Simulation summary

| Compound | Symmetry | System | Functional | Remark | Result | experiment |
|---|---|---|---|---|---|---|
| Ge5 Si3 | P4̄3m | - | PET-OMAD-S (machine-learned potential) | - | volume 21.6 Å³/atom | - |
| Pt1 S8 Ti3 | R3̄m | - | PBE | - | density 4.147 g/cm³; mean distance to the nearest neighbour 2.426 Å; lattice constant a 6.934 Å; lattice constant c 17.17 Å; mean distance from the Ti site to its 6 nearest neighbours 2.440 Å | - |
| Al2 Co1 Ni1 | P4/mmm | - | PBE | - | formation energy -0.59 eV/atom | - |
| Nb1 O4 Ti1 | Cmmm | - | PET-OMat-S (machine-learned potential) | - | volume 11.5 Å³/atom | - |
| In1 N7 Sc6 | R3̄m | +2% (0001) biaxial strain | PBEsol | - | volume 11.7 Å³/atom | - |
| Al1 B1 N1 P1 | P6̄m2 | uniaxial strain ∥ [112̄0]: +1% | RPBE+D3 | - | energy relative to the unstrained cell 1.593 meV/atom; uniaxial stress, positive in tension 3.625 GPa | - |
| Ag1 As1 Ca1 | P6₃/mmc | constrained to the SrAgAs lattice | LDA | - | bulk modulus 44 GPa | - |
| HfTi3N4 | Pm-3m | - | PBE | - | density of states within about 0.2 eV of the Fermi level 0.447 states/eV per atom | - |
| cadmium(II) telluride (CdTe) | - | - | GW (G₀W₀@PBE) | - | computed smallest direct gap 1.460 eV | band gap 1.56 eV (zincblende, 300 K) |
| germanium(II) selenide (GeSe) | P6₃/mmc | - | vdW-DF-cx | - | volume 23.4 Å³/atom | GeSe (Pnma): volume 22.57 Å³/atom (diffraction) |
| Al2 N1 P1 | P4̄m2 | +2.4% (110) biaxial strain | PBE | - | strain normal to the (110) plane -2.228 % | - |
| Al3 In2 N6 Y1 | Cm | +1% (001) biaxial strain | PBEsol | - | mean electron effective mass 0.20 m_e | - |
| Fe1 Mn1 Ni9 Pt1 | P4mm | - | PET-OMat-S (machine-learned potential) | - | formation energy -0.09 eV/atom | - |
| rock-salt magnesium selenide | - | - | PBE | - | computed band gap 1.75 eV | MgSe (zinc blende, F-43m): band gap 4.05 eV (300 K) |
| YCoTeO6 | P-31c | - | PBE+U | - | volume 12.2 Å³/atom | - |
| Ga4TeSe3 | P3m1 | +1.5% uniaxial strain along [1-100], other dimensions held | HSE06@PBE | - | computed smallest direct gap 0.936 eV | - |
| yttrium monoselenide (YSe) | Fm3̄m | constrained to the YS lattice | PBEsol | - | elastic constant C44 14.12 GPa; Poisson's ratio (Hill average) 0.349 | - |
| Al1 N3 Y2 | P3̄m1 | pressurized to 8 GPa | MACE-MPA-0 (machine-learned potential) | - | volume 12.1 Å³/atom | - |
| F1 Ga1 H1 | F4̄3m | pressurized to 12 GPa | r2SCAN | - | volume 10.1 Å³/atom | - |
| Cu | Fm-3m | -0.8% uniaxial strain along [110] | PBEsol | - | density 9.365 g/cm³; mean distance to the nearest neighbour 2.499 Å; shortest distance from Cu to its first shell of neighbours 2.499 Å; longest distance from Cu to its first shell of neighbours 2.521 Å; mean transverse strain 0.254 % | unstrained Cu (Fm-3m): density 8.92 g/cm³ (annealed) |
| Cu5 O7 Zn2 | C2/m | - | PBEsol | - | formation energy -0.69 eV/atom | - |
| In6 S1 Se5 | - | sheet | PBEsol | - | ionization energy 6.08 eV | - |
| Ge2 N4 Si1 | Cc | -0.5% (001) biaxial strain | PBEsol | - | mean electron effective mass 0.30 m_e | - |
| S1 Se5 Sn3 | - | sheet | PBE | doubtful | electron affinity 5.29 eV | - |
| Pt2 S2 Se4 Ti1 | - | sheet, uniaxial strain ε_xx = +1%, x ∥ shortest lattice vector | LDA | doubtful | ionization energy 5.86 eV | - |
| Be1 P2 Sc2 Se1 | P6̄m2 | - | PBE | - | volume 22.4 Å³/atom | - |
| zinc-blende ZnS | F-43m | +3% biaxial strain in the (001) plane, other dimensions held | PBE+D3 | - | computed smallest direct gap 1.773 eV | unstrained ZnS (sphalerite, F-43m): band gap 3.6 eV |
| SnSi4C5 | P3m1 | +4.5% uniaxial strain along [11-20], other dimensions held | rSCAN | - | mean electron effective mass 0.45 m_e | - |
| S1 Se1 Zn2 | Pmn2₁ | - | Stillinger-Weber (force field) | - | lowest optical phonon at the zone centre (negative if imaginary) 78.41 cm⁻¹ | - |
| Hg1 Se1 Sn1 Te1 | P4/mmm | - | PBEsol | - | formation energy -0.24 eV/atom | - |
| alpha-cristobalite GeO2 | P41212 | -0.5% uniaxial strain along [110] | SevenNet-0 (machine-learned potential) | - | volume 15.7 Å³/atom | unstrained GeO2 (P42/mnm): volume 9.21 Å³/atom (diffraction) |
| Mo1 W1 | Cmmm | - | revTPSS | - | density of states within about 0.2 eV of the Fermi level 0.519 states/eV per atom; mean Fermi velocity 7.784 10⁵ m/s | - |